Crystal	Space group	System	Theory	Result	experiment
C2N2O2Se	#62	P = 1 GPa	HSE06+D3(BJ)	calculated lowest direct bandgap 3.058 eV	-
Nb12WO33	#5	-	RS-DDH	calculated lowest direct bandgap 3.882 eV	-
C5H4N2O3S2	#2	-	HSE06+D3	calculated lowest direct bandgap 3.459 eV	-
Li4OBr2	I4/mmm	+2% biaxial strain in the (110) plane, other dimensions held	PBEsol	calculated lowest direct bandgap 4.565 eV	-
C8H8Br4	#14	-	HSE06+D3	calculated lowest direct bandgap 4.604 eV; hole conductivity effective mass (directional harmonic mean) 1.627 m₀	-
In2Si2O7	C2/m	+2% uniaxial strain along [001], other dimensions held	HSE06@PBE	calculated lowest direct bandgap 4.558 eV	-
Ca2ZrTiN4	P4mm	-	HSE06	calculated lowest direct bandgap 2.145 eV	-
ordered GaTe0.5Se0.5	#164	P = 2 GPa	MS2	calculated lowest direct bandgap 0.603 eV	GaTe0.5Se0.5 (alloy, monoclinic, C2/m): band gap = 1.8 eV (nanostructure, photoluminescence)
Ga3Al2P4As	#160	-	PBEsol	calculated lowest direct bandgap 1.402 eV	-
W2Mo2Se3Te5	#156	-4.5% biaxial (0001) strain at constant perpendicular cell length	r2SCAN+rVV10	calculated lowest direct bandgap 0.940 eV	-
InF3	R-3c	+0.75% biaxial strain in the (0001) plane	PBE0@PBE	calculated lowest direct bandgap 7.093 eV	unstrained InF3 (R-3c): band gap = 8.2 eV
Sr3In4O9	#155	-	r²SCAN	calculated lowest direct bandgap 2.185 eV	-